thiospinel CuRh2S4: theory against experiment

Superconducting temperature. Calculations give 3.6 K with r2SCAN, by McMillan's formula, 3.7 K with r2SCAN, by Allen and Dynes formula, 3.3 K with isotropic Eliashberg theory in PBEsol, 3.1 K with isotropic Eliashberg theory in r2SCAN, 3.2 K with anisotropic Eliashberg theory in r2SCAN, 3.7 K with anisotropic Eliashberg theory in PBEsol and 3.1 K with r²SCAN. Experiment gives 4.7 K (spinel) and 5 K (spinel, approximate).

Band gap. Calculations give 0.00 eV with LDA, 0.00 eV with rVV10, 0.00 eV with SCAN+rVV10, 0.00 eV with HSE, 0.00 eV with GGA-PBE, 0.00 eV with PBEsol+DMFT, 0.00 eV with GGA-PBEsol, 0.00 eV with r2SCAN+rVV10, 0.00 eV with r²SCAN and 0.00 eV with SCAN. In the lab it is 0 eV (a metal, no gap).

Lattice constant a. Calculations give 9.819 Å with rev-vdW-DF2, 9.767 Å with r2SCAN+rVV10, 9.882 Å with optB88-vdW, 9.81 Å with optB86b-vdW, 9.946 Å with rVV10, 9.769 Å with r2SCAN0, 9.796 Å with HSE, 9.796 Å with PBE0, 9.767 Å with OFR2, 9.718 Å with GGA-PBEsol, 9.706 Å with HSEsol, 9.639 Å with LDA, 10.18 Å with vdW-DF2 and 9.805 Å with r²SCAN. In the lab it is 9.72 Å (spinel) and 9.79 Å (spinel).

Volume. Calculations give 16.79 Å³/atom with HSE, 16.18 Å³/atom with HSE06+D3, 16.77 Å³/atom with revTPSS, 16.28 Å³/atom with revPBE+D3, 16.55 Å³/atom with PBE+D3, 16.41 Å³/atom with GGA-PBEsol, 16.62 Å³/atom with r2SCAN+D4, 17.29 Å³/atom with MACE-MPA-0 (machine-learned potential), 17.14 Å³/atom with GGA-PBE, 16.28 Å³/atom with LDA, 16.79 Å³/atom with PBE0, 17.74 Å³/atom with B3LYP, 16.83 Å³/atom with r²SCAN and 17.1 Å³/atom with PET-OMat-S (machine-learned potential). Measurements give 16.76 Å³/atom (diffraction).

Resistivity at 300 K. Calculations give 206.6 μΩ cm with r²SCAN. Measurements give 1585 μΩ cm (spinel, 298 K) and 5000 μΩ cm (spinel, 300 K).

Density. Calculations give 5.6 g/cm³ with r²SCAN, 5.67 g/cm³ with r2SCAN+rVV10, 5.748 g/cm³ with GGA-PBEsol and 5.447 g/cm³ with GGA-PBE. Experiment gives 5.48 g/cm³ (cuprorhodisite).